First-principles data

[GGA-PBEsol] intermetallic Fe7Co5Ni2 (P2/m), (001)-plane biaxial strain: +2%, cell clamped out of plane: magnetic moment = 2.07 μB/atom
[GGA-PBE] ScLuAl2O6 (scandium lutetium aluminum oxide) (R3) (remark: doubtful): directionally averaged hole effective mass (harmonic mean) = 3.247 m_0
[r²SCAN] Cu (Fm-3m): atomic volume = 11.5 Å³/atom; vs experimental value: volume = 11.79 Å³/atom (293 K, diffraction)
[rev-vdW-DF2] TiMoSeTe3 (P3m1), -1.5% uniaxial strain along [11-20]: lattice parameter a = 3.555 Å, lattice parameter c = 13.81 Å, mass per unit volume = 6.735 g/cm3, average nearest-neighbor distance = 2.685 Å, minimum first-shell coordination distance d_min of Se = 2.573 Å, longest Se bond length in the first coordination shell = 2.591 Å
[MACE-MPA-0 (machine-learned potential)] ZrNb3O8 (zirconium niobium oxide) (Pmmm) (remark: without LO-TO splitting): highest optical phonon frequency at Γ = 561 cm-1
[PBE+D3(BJ)] NbWTe4 (niobium tungsten telluride) (Pmn21), under biaxial strain of +1.2% in the (100) plane: atomic volume = 25.3 Å³/atom
[GFN1-xTB (tight binding)] 4H-silicon carbide, under uniaxial strain of +1% in the [0001] direction: atomic volume = 11.4 Å³/atom; vs experimental value: unstrained SiC (R3m): volume = 10.36 Å³/atom (diffraction)
[GGA-PBE] Co3NiGeSi3 (R3), under biaxial strain of +2% in the (0001) plane: average DOS within approximately ±0.2 eV of the Fermi level = 0.395 states/eV per atom